DFT results

1. Sn<sub>2</sub>PtS<sub>3</sub>Se<sub>3</sub> (P3m1, No. 156): LDA (VWN) (remark: doubtful: the gap is so narrow that the bands may be crossed or inverted) calculated band gap 0.12 eV
2. hexagonal palladium silicide: BEEF-vdW atomic volume 14.6 Å³ per atom [observed: volume 13.94 Å³/atom (diffraction)]
3. chromium diphosphide (P6<sub>3</sub>/mmc, No. 194): optB88-vdW+U calculated band gap 0.20 eV
4. Nb<sub>2</sub>S (P4/nmm, No. 129): HSE06+D3(BJ) (remark: without LO-TO splitting) ω<sub>max</sub>(Γ) 340 cm^-1